Computed values

According to DFT-LDA, CsCrTe2 (cesium chromium telluride) [#160] (remark: without LO-TO splitting) has a highest phonon wavenumber at q = 0 (without LO–TO splitting) of 220 1/cm. As measured, unstrained InTaO4 (P2/c) has a highest zone-centre phonon of 829 cm⁻¹ (powder, Raman scattering). According to DFT (PBEsol), monoclinic InTaO4 (-3% [100] uniaxial strain) (remark: without LO-TO splitting) has a highest phonon wavenumber at q = 0 (without LO–TO splitting) of 812 1/cm. At the PET-OMAD-S (machine-learned potential) level, Rh3Ru5 [I-4m2] (remark: without LO-TO splitting) shows a highest phonon wavenumber at q = 0 (without LO–TO splitting) of 235 1/cm. According to PET-OMat-S (machine-learned potential), Rh2Co8Ni intermetallic [#12] (remark: without LO-TO splitting) has a highest phonon wavenumber at q = 0 (without LO–TO splitting) of 243 1/cm. At the MACE-MPA-0 (machine-learned potential) level, Ni3Sb4 (nickel antimonide) [#12] (remark: without LO-TO splitting) shows a highest phonon wavenumber at q = 0 (without LO–TO splitting) of 188 1/cm. According to rVV10, C14H14N4O6 [#2] (external pressure of 6 GPa) (remark: without LO-TO splitting) has a highest phonon wavenumber at q = 0 (without LO–TO splitting) of 3325 1/cm. At the PET-MAD-S 1.6 (machine-learned potential) level, Zn2Sn2AsP2Sb [P1] (remark: without LO-TO splitting) shows a highest phonon wavenumber at q = 0 (without LO–TO splitting) of 322 1/cm. According to PET-MAD-S 1.6 (machine-learned potential), LaRu2Si (lanthanum ruthenium silicide) [#63] (remark: without LO-TO splitting) has a highest phonon wavenumber at q = 0 (without LO–TO splitting) of 343 1/cm. According to PET-OMat-S (machine-learned potential), TiTaGe2Si2 [F222] (remark: without LO-TO splitting) has a highest phonon wavenumber at q = 0 (without LO–TO splitting) of 364 1/cm. At the DFT (PBEsol) level, V3W2Al intermetallic [#123] (remark: without LO-TO splitting) shows a highest phonon wavenumber at q = 0 (without LO–TO splitting) of 354 1/cm. According to vdW-DF2, Ti2PBi [#194] (remark: without LO-TO splitting) has a highest phonon wavenumber at q = 0 (without LO–TO splitting) of 356 1/cm. At the PET-OMat-S (machine-learned potential) level, MnCo5Zn6 intermetallic [#65] (remark: without LO-TO splitting) shows a highest phonon wavenumber at q = 0 (without LO–TO splitting) of 282 1/cm. At the HSE06 hybrid DFT level, GdAgOS [#129] (remark: without LO-TO splitting) shows a highest phonon wavenumber at q = 0 (without LO–TO splitting) of 496 1/cm. At the HSE06 hybrid DFT level, Ta2Cr intermetallic [#139] (remark: without LO-TO splitting) shows a highest phonon wavenumber at q = 0 (without LO–TO splitting) of 267 1/cm. At the SevenNet-l3i5 (machine-learned potential) level, Mg4CdZnS6 [P2/m] (remark: without LO-TO splitting) shows a highest phonon wavenumber at q = 0 (without LO–TO splitting) of 318 1/cm. According to MACE-MPA-0 (machine-learned potential), Ca2LaPO6 [#14] (remark: without LO-TO splitting) has a highest phonon wavenumber at q = 0 (without LO–TO splitting) of 700 1/cm. At the PET-OMat-S (machine-learned potential) level, Ru4CoPtAl6 intermetallic [#123] (remark: without LO-TO splitting) shows a highest phonon wavenumber at q = 0 (without LO–TO splitting) of 360 1/cm. According to PET-OMat-S (machine-learned potential), CrAs2 (chromium arsenide) [#36] (remark: without LO-TO splitting) has a highest phonon wavenumber at q = 0 (without LO–TO splitting) of 288 1/cm. According to rVV10, Si2HCl5 [#14] (external pressure of 0.5 GPa) (remark: without LO-TO splitting) has a highest phonon wavenumber at q = 0 (without LO–TO splitting) of 2216 1/cm. At the PET-OMAD-S (machine-learned potential) level, Be2Zn5S7 (beryllium zinc sulfide) [#160] (remark: without LO-TO splitting) shows a highest phonon wavenumber at q = 0 (without LO–TO splitting) of 607 1/cm. According to DFT (PBEsol), VPt4Si5 (vanadium platinum silicide) [#156] (remark: without LO-TO splitting) has a highest phonon wavenumber at q = 0 (without LO–TO splitting) of 339 1/cm. At the BLYP level, Ca2HfO4 (calcium hafnium oxide) [#139] (remark: without LO-TO splitting) shows a highest phonon wavenumber at q = 0 (without LO–TO splitting) of 624 1/cm. According to PET-OMat-S (machine-learned potential), Ir7Ni [Fm-3m] (remark: without LO-TO splitting) has a highest phonon wavenumber at q = 0 (without LO–TO splitting) of 203 1/cm. According to DFT (PBEsol), Pt2CuAl intermetallic [#47] (remark: without LO-TO splitting) has a highest phonon wavenumber at q = 0 (without LO–TO splitting) of 298 1/cm.